Simulation summary

Crystal, Space group, Case, expt., Method, Remark, Result
SmRhIn2, Cmcm, -, -, r²SCAN, 4f levels left out, computed VBM–CBM gap 0.00 eV
cubic LiLuMgAg, F4̄3m, -, -, r²SCAN, -, V/N 20.3 Å³ per atom
NaBF4, I41/a, -, NaBF4 (Cmcm): volume 12.11 Å³/atom (diffraction), r²SCAN, -, V/N 10.6 Å³ per atom
triclinic CaV(BO₃)₂, P1̄, -, -, r²SCAN, -, volumetric mass density 3.38 g/cc; E_hull (compound itself excluded from the hull) 47 meV/atom; cohesion energy 6.42 eV atom⁻¹
CaPoF6, P42/m, -, -, HSE, -, V/N 14.3 Å³ per atom
tetragonal BaZnO₂, I4̄2d, -, -, HSEsol, -, formation energy per atom -2.09 eV atom⁻¹
tetragonal Ba₃Sr₄Pd, I4/m, -, -, r²SCAN, -, V/N 52.2 Å³ per atom
tetragonal Cs₂PbZnF₆, P4mm, -, -, PBE0, -, V/N 19.3 Å³ per atom
tetragonal CsAs₄F₁₃, I4̄, -, -, GGA-PBE, -, formation energy per atom -2.26 eV atom⁻¹
Mn2O3, Pbcn, -, "Mn2O3 (ζ, perovskite, P-1): band gap 0.45 eV (direct)", r2SCAN+U+rVV10, -, computed VBM–CBM gap 1.27 eV
tetragonal CuFe₂O₂Cl₄, P4₂/m, -, -, r2SCAN+rVV10, -, volumetric mass density 2.99 g/cc; E_hull (compound itself excluded from the hull) 39 meV/atom; cohesion energy 3.98 eV atom⁻¹
rhombohedral ordered Rb₁.₅K₀.₅O, R3m, -, -, HSE, -, net magnetization 0.00 μ_B/atom
monoclinic PdSeS, P2₁, "gap: HSE06, wavelength: 2000, thickness: 500", -, r2SCAN+rVV10 with independent particles and HSE06's gap, -, high-frequency dielectric constant ε∞ in the independent-particle approximation 11.09
NaCaP, F-43m, -, -, GGA-PBE, -, V/N 26.0 Å³ per atom
monoclinic Ni₂NbSe₃, P2₁/m, -, -, HSE, -, computed VBM–CBM gap 0.00 eV
PbBi2O4Br2, I4/mmm, -, -, HSE, -, computed smallest valence-to-conduction band separation at the same k-point 1.45 eV
Cs2AgYCl6, Fm-3m, -, -, r2SCAN+rVV10, -, formation energy per atom -2.23 eV atom⁻¹
BaCa3Cu, Cmcm, -, -, GGA-PBE, -, V/N 39.0 Å³ per atom
orthorhombic OsP₄, C222₁, -, "OsP4 (r, CdP4 type, P21/c): band gap 0.4 eV (powder, 300 to 500 K, thermal gap, twice the resistivity activation energy, resistivity vs temperature)", HSE, -, computed VBM–CBM gap 1.39 eV
anti-Ruddlesden–Popper Ca₄Bi₂O, -, -, -, r2SCAN+rVV10, -, volumetric mass density 5.40 g/cc; E_hull (compound itself excluded from the hull) -65 meV/atom; cohesion energy 4.16 eV atom⁻¹
monoclinic CaV₂O₅, C2/c, -, -, r²SCAN, -, net magnetization 0.25 μ_B/atom
Li3GdBr6, C2/m, -, -, GGA-PBE, -, net magnetization 0.70 μ_B/atom
orthorhombic LaCoN, Cmcm, -, -, r²SCAN, -, formation energy per atom -0.78 eV atom⁻¹
Hf2S, P63/mmc, -, -, r2SCAN+rVV10, -, net magnetization 0.00 μ_B/atom